Computed values

AM05 run on VWO2 [R-3m] finished: heat of formation = -1.51 eV/atom
HSE06 run on RbKNaTiOF5 [Imm2] finished: heat of formation = -3.17 eV/atom
LDA run on monoclinic In2AlGaTe3Se [Cm, No. 8] finished: average volume per atom = 28.1 Å3/atom
MS2 run on cubic VWTaRu [F-43m, No. 216] (remark: doubtful) finished: average Fermi velocity = 3.052 10⁵ m/s
PET-OMAD-S (machine-learned potential) run on orthorhombic Zn6STe5 [C222, No. 21] finished: lowest Γ-point phonon frequency excluding acoustic modes (imaginary reported as negative) = 51.07 cm^-1, mean κ_lat (T = 300 K) = 8.461 W/m-K, Tr(κ_L)/3 at 300 K with zero isotopic mass variance = 8.708 W/m-K
optB88-vdW run on tetragonal BaTiN2 [P4/nmm, No. 129] finished: average volume per atom = 16.2 Å3/atom
PET-OMAD-S (machine-learned potential) run on Hf2PdPt3 [P4mm] finished: stiffness matrix element C44 = 68.30 GPa, Poisson's ratio from the Hill-averaged bulk and shear moduli = 0.368
r2SCAN run on trigonal Ge3SeTe2 [P3m1, No. 156] finished: lowest Γ-point phonon frequency excluding acoustic modes (imaginary reported as negative) = 47.18 cm^-1
PBEsol run on trigonal BaLaAg2Zn2 [P-3m1, No. 164] finished: electrical resistivity at 300 K = 36.5 μΩ cm
HSE06 run on GeCd2Zn3O6 [R3] finished: calculated bandgap energy = 2.52 eV
vdW-DF-cx run on delafossite ScCuO2 [R-3m, No. 166], ε_[0001] = -1.2%, uniaxial finished: calculated bandgap energy = 2.36 eV [measured: unstrained ScCuO2 (3-layer polytype, R-3m): optical gap = 3.88 eV (powder, UV-vis absorption spectra)]
r²SCAN+D3(BJ)-ATM run on monoclinic Cd2Si2P3Bi [C2, No. 5] (remark: doubtful: it includes the strain energy of another functional's geometry) finished: heat of formation = -0.10 eV/atom